Calculated properties

crystal, space group, case, functional, remark, result, experiment
Nb8Ga, I4/mmm, -, PET-OMAD-S (machine-learned potential), -, K0 149 GPa, -
LiNbCoAl, F-43m, -0.8% uniaxial strain along [110], PET-OMat-S (machine-learned potential), -, V/N 13.2 Å³/atom, -
PtZn₃, I4/mmm, -, BLYP, -, V/N 15.5 Å³/atom, -
CuAgN₂C₂O₂, P1̄, "P1̄-ordered, unlike-pair fraction 0%", r2SCAN+D3(BJ), -, density of electronic states g(E) within roughly 0.4 eV on either side of the Fermi level 0.225 states/eV per atom, -
Ni2CuSn4, R-3m, "+2% biaxial strain in the (0001) plane, other dimensions held", PET-OMAD-S (machine-learned potential), -, strain energy Es 8.907 meV/atom; average in-plane stress (tensile positive) 3.704 GPa, -
MgMnSe2, P4/mmm, at 5 GPa, PBEsol, not the ground state, V/N 18.0 Å³/atom, -
Mg₂ScPd₃, P4/mmm, -, r²SCAN, "doubtful: the k-mesh, or the interpolation on it, may be too coarse", elastic stiffness coefficient c11 120.0 GPa; elastic stiffness coefficient c12 96.55 GPa; elastic stiffness coefficient c13 110.7 GPa; elastic stiffness coefficient c33 92.11 GPa, -
NiAs-type PtSn, P6₃/mmc, -, BEEF-vdW, -, density of electronic states g(E) within roughly 0.2 eV on either side of the Fermi level 0.415 states/eV per atom; average band velocity magnitude at EF 8.864 10⁵ m/s, -
WRuCoAl, Pmmm, -, HSEsol, -, V/N 13.3 Å³/atom, -
Ti₄RuAu, P4/mmm, +3.6% uniaxial strain parallel to [001], PET-OMat-S (machine-learned potential), -, V/N 16.5 Å³/atom, -
Cs₆TaNbPo₈, P4̄3m, -, r²SCAN, -, formation energy -0.79 eV atom⁻¹, -
EuMg₅, P6/mmm, -, PBEsol, -, net spin moment 1.20 Bohr magnetons per atom, -
MnCoFe₂Ni₂, P2/m, -, PET-OMat-S (machine-learned potential), -, formation energy 0.00 eV atom⁻¹, -
stannite Cu2HgGeS4, I-42m, -, HSE06, -, V/N 20.2 Å³/atom, volume = 19.84 Å³/atom (diffraction)
Mg₄Zn₂S₃Te₃, P3m1, at 3 GPa, r²SCAN, -, calculated lowest direct band-gap energy E_dir 2.118 eV, -
AlB₂, P6/mmm, +2% uniaxial strain parallel to [11̄00], r2SCAN+D3(BJ)-ATM, -, V/N 8.5 Å³/atom, -
CoPt₄Zn, P4/mmm, -, HISS, -, net spin moment 0.44 Bohr magnetons per atom, -
ScHfAu₄Si₂, Amm2, (001) in-plane biaxial strain of -2.4%, HSE06, -, calculated electronic band gap 0.00 eV, -
TaTiSi, P4/nmm, -, r2SCAN+rVV10, -, calculated electronic band gap 0.00 eV, -
MgGeS₃, C2/c, -, PBEsol, -, formation energy -0.76 eV atom⁻¹, -
C12H4N2Se2, P-1, -, rVV10, without LO-TO splitting, highest optical phonon frequency at Γ 3187 cm^-1, -
Ni₃Li, I4/mmm, -, BEEF-vdW, doubtful: it includes the strain energy of another functional's geometry, formation energy 0.01 eV atom⁻¹, -
CdC₂N₂S₂, C2/c, same cell size and shape as CaC₂N₂S₂, PBEsol, -, average electron effective mass 0.71 m_e, -
TiSnTaSe₆, P3m1, -, r2SCAN+D3(BJ), -, density of electronic states g(E) within roughly 0.2 eV on either side of the Fermi level 0.324 states/eV per atom, -